Calculated properties

| compound | symmetry | system | functional | remark | result | experiment |
|---|---|---|---|---|---|---|
| tetragonal F2 S1 Ti1 | #123 | - | DFT (PBEsol) | - | stiffness matrix element C44 34.74 GPa; polycrystalline Poisson's ratio ν (Hill average) 0.277; longitudinal sound speed in the polycrystalline material 7.841 km s⁻¹; aggregate shear-wave velocity V_S 4.353 km s⁻¹; θ_D from elastic constants 557.8 K | - |
| tetragonal Cd8 Pd1 V3 | #123 | - | MACE-MPA-0 (machine-learned potential) | not the ground state | stiffness matrix element C44 38.06 GPa | - |
| rhombohedral ordered AlP0.6As0.4 | #160 | - | GFN1-xTB (tight binding) | - | stiffness matrix element C44 28.66 GPa; polycrystalline Poisson's ratio ν (Hill average) 0.289; Vickers hardness (empirical model) 5.080 GPa; longitudinal sound speed in the polycrystalline material 6.235 km s⁻¹; aggregate shear-wave velocity V_S 3.395 km s⁻¹; θ_D from elastic constants 405.6 K | - |
| cubic Hf1 Pt1 Si1 | #216 | - | DFT-LDA | - | stiffness matrix element C44 88.99 GPa; polycrystalline Poisson's ratio ν (Hill average) 0.325; longitudinal sound speed in the polycrystalline material 4.768 km s⁻¹; aggregate shear-wave velocity V_S 2.429 km s⁻¹; θ_D from elastic constants 309.2 K | - |
| rhombohedral Cl1 Cs1 I1 Rb1 | #160 | - | PET-OMAD-S (machine-learned potential) | - | stiffness matrix element C44 9.37 GPa; polycrystalline Poisson's ratio ν (Hill average) 0.301; longitudinal sound speed in the polycrystalline material 2.333 km s⁻¹; aggregate shear-wave velocity V_S 1.246 km s⁻¹; θ_D from elastic constants 117.1 K | - |
| tetragonal As1 Ba1 Cl1 Sr1 | #123 | - | DFT (PBEsol) | - | stiffness matrix element C44 13.37 GPa; polycrystalline Poisson's ratio ν (Hill average) 0.255; longitudinal sound speed in the polycrystalline material 3.867 km s⁻¹; aggregate shear-wave velocity V_S 2.217 km s⁻¹; θ_D from elastic constants 232.0 K | - |
| cubic aluminium (Al) | #225 | - | DFT (PBEsol) | - | stiffness matrix element C44 38.88 GPa | C44 = 28 GPa (fcc, single crystal, 300 K, literature measurements) |
| rhombohedral As2 In4 N1 P1 | #160 | - | PET-OMat-S (machine-learned potential) | - | stiffness matrix element C44 24.17 GPa | - |
| hexagonal tantalum monophosphide (TaP) | #187 | - | PET-OMat-S (machine-learned potential) | - | stiffness matrix element C44 192.2 GPa; polycrystalline Poisson's ratio ν (Hill average) 0.238; longitudinal sound speed in the polycrystalline material 5.739 km s⁻¹; aggregate shear-wave velocity V_S 3.365 km s⁻¹; θ_D from elastic constants 441.3 K | - |
| rhombohedral Al1 Ga1 In2 S6 | #146 | - | MACE-MPA-0 (machine-learned potential) | - | stiffness matrix element C44 18.80 GPa; polycrystalline Poisson's ratio ν (Hill average) 0.359; longitudinal sound speed in the polycrystalline material 5.162 km s⁻¹; aggregate shear-wave velocity V_S 2.421 km s⁻¹; θ_D from elastic constants 297.1 K | - |
| rhombohedral Al1 La3 O6 | #148 | - | SevenNet-0 (machine-learned potential) | - | stiffness matrix element C44 33.07 GPa; polycrystalline Poisson's ratio ν (Hill average) 0.357; longitudinal sound speed in the polycrystalline material 5.386 km s⁻¹; aggregate shear-wave velocity V_S 2.540 km s⁻¹; θ_D from elastic constants 341.2 K | - |
| trigonal N6 Sc5 Y1 | #164 | - | MACE-MPA-0 (machine-learned potential) | - | stiffness matrix element C44 148.2 GPa | - |
| hexagonal Ag2 As1 Bi1 Sr2 | #187 | - | PET-MAD-S 1.6 (machine-learned potential) | - | stiffness matrix element C44 23.81 GPa; polycrystalline Poisson's ratio ν (Hill average) 0.249; longitudinal sound speed in the polycrystalline material 3.461 km s⁻¹; aggregate shear-wave velocity V_S 2.000 km s⁻¹; θ_D from elastic constants 218.9 K | - |
| simple cubic elemental bismuth | - | - | RPBE+D3 | - | stiffness matrix element C44 6.28 GPa; polycrystalline Poisson's ratio ν (Hill average) 0.331 | Bi (α-As type, R-3m): Poisson's ratio = 0.33 |
| hexagonal calcium disilicide (CaSi2) | #191 | on the lattice of BaSi2 | PBE+D3(BJ) | - | stiffness matrix element C44 7.55 GPa | - |
| rock salt columbium carbide | #225 | - | PW91 | - | stiffness matrix element C44 176.4 GPa; polycrystalline Poisson's ratio ν (Hill average) 0.218; longitudinal sound speed in the polycrystalline material 8.685 km s⁻¹; aggregate shear-wave velocity V_S 5.215 km s⁻¹; θ_D from elastic constants 764.7 K | C44 = 150 GPa (rock salt, single crystal), Poisson's ratio = 0.22 (experiment of Brown et al. 1966), Debye temperature = 761 K (calorimetric, per gram-atom basis, average or preferred value, low-temperature heat capacity) |
| trigonal Al1 In1 N3 Sc1 | #164 | P-3m1 order with 17% unlike pairs | PET-OMAD-S (machine-learned potential) | - | stiffness matrix element C44 115.2 GPa; max. Γ phonon freq. (computed cell) 676.4 1/cm; total energy with respect to the P-3m1 configuration with 33% unlike-atom pairs -8.586 meV per atom; polycrystalline Poisson's ratio ν (Hill average) 0.234; longitudinal sound speed in the polycrystalline material 7.935 km s⁻¹; aggregate shear-wave velocity V_S 4.675 km s⁻¹ | - |
| WC | P63mc | on the lattice of WN | PET-MAD-S 1.6 (machine-learned potential) | - | stiffness matrix element C44 6.01 GPa; polycrystalline Poisson's ratio ν (Hill average) 0.411 | unstrained WC (hexagonal, P-6m2): Poisson's ratio = 0.22 |
| tetragonal ordered AlP0.8As0.2 | #82 | - | GFN1-xTB (tight binding) | - | stiffness matrix element C44 48.39 GPa; polycrystalline Poisson's ratio ν (Hill average) 0.277; Vickers hardness (empirical model) 5.507 GPa; longitudinal sound speed in the polycrystalline material 6.765 km s⁻¹; aggregate shear-wave velocity V_S 3.756 km s⁻¹; θ_D from elastic constants 448.3 K | - |
| Sn2ZrPbO6 | P4/mmm | - | SevenNet-l3i5 (machine-learned potential) | - | stiffness matrix element C44 38.81 GPa | - |
| magnesium metasilicate ilmenite | - | - | rigid-ion Morse (force field) | - | stiffness matrix element C44 64.19 GPa | C44 = 106 GPa (ilmenite, single crystal) |
| RuVO4 | P-421m | - | SevenNet-l3i5 (machine-learned potential) | doubtful: it relaxed to a cell whose proportions differ from the given one's by over 8% | stiffness matrix element C44 58.87 GPa; polycrystalline Poisson's ratio ν (Hill average) 0.352; longitudinal sound speed in the polycrystalline material 7.301 km s⁻¹; aggregate shear-wave velocity V_S 3.489 km s⁻¹; θ_D from elastic constants 531.3 K | - |
| hexagonal Ag3 Bi1 Ca3 P2 | #174 | - | DFT (PBEsol) | doubtful | stiffness matrix element C44 44.26 GPa; polycrystalline Poisson's ratio ν (Hill average) 0.261; longitudinal sound speed in the polycrystalline material 4.486 km s⁻¹; aggregate shear-wave velocity V_S 2.552 km s⁻¹; θ_D from elastic constants 305.0 K | - |
| vacancy-ordered double perovskite caesium hexachloromolybdate(IV) | #225 | - | DFT (PBE) | - | stiffness matrix element C44 5.03 GPa; largest local spin magnetic moment μ_spin 1.654 μB; polycrystalline Poisson's ratio ν (Hill average) 0.320; longitudinal sound speed in the polycrystalline material 2.063 km s⁻¹; aggregate shear-wave velocity V_S 1.062 km s⁻¹; θ_D from elastic constants 110.5 K | - |